Formula	Symmetry	Case	experiment	Functional	Result
monoclinic FeMnO3	Cc	-	-	r2SCAN+U	formation energy ΔE_cp relative to the most competing phases 30 meV atom⁻¹
monoclinic Hg3O5S	Cm	nonmagnetic calculation	-	DFT (r2SCAN)	average volume per atom 17.3 Å3/atom
trigonal AgP2S6Sb	P-31c	-	-	hybrid DFT (HSE06)	theoretical band-gap energy 2.09 eV
elpasolite Cs2NaBiF6	Fm-3m	-	-	DFT (r2SCAN)	density ρ 5.29 g cm⁻³; atomisation energy per atom 3.86 eV/atom
trigonal BeF4LiRb	P3	-	-	DFT (r2SCAN)	density ρ 3.15 g cm⁻³; formation energy ΔE_cp relative to the most competing phases 57 meV atom⁻¹; atomisation energy per atom 4.65 eV/atom
K4BaS3	R-3m	-	-	hybrid DFT (HSE06)	theoretical direct gap E_g^dir 3.54 eV
monoclinic CsO6PS	P21	-	-	r2SCAN+rVV10	average volume per atom 16.0 Å3/atom
rhombohedral As3Mg4Na	R-3m	-	-	r2SCAN+rVV10	E_form -0.76 eV/atom
monoclinic Hf2Mg3S8Ta2	Cm	-	-	hybrid DFT (HSE06)	theoretical direct gap E_g^dir 1.02 eV
orthorhombic Li2MgO2	Fdd2	-	-	r2SCANh	average volume per atom 9.8 Å3/atom
zincblende MnS	-	-	-	hybrid DFT (HSE06)	theoretical direct gap E_g^dir 3.39 eV
orthorhombic Cs3S4Ta	Cmc21	-	-	DFT (r2SCAN)	E_form -1.51 eV/atom
orthorhombic GeS	Pnma	-	smallest direct gap = 1.59 eV (single crystal, 295 K, photoreflectance)	hybrid DFT (HSE06)	theoretical direct gap E_g^dir 1.70 eV
tetragonal Cu2Fe5S8	P-42m	-	-	DFT (r2SCAN)	maximum local magnetic moment 3.39 μB
stannite CuInMn2Se4	-	-	-	DFT (PBE)	E_form -0.43 eV/atom
orthorhombic Bi3F6N	Pbcm	-	-	r2SCAN+rVV10	shear modulus 30 GPa; Young's modulus (Y) 78 GPa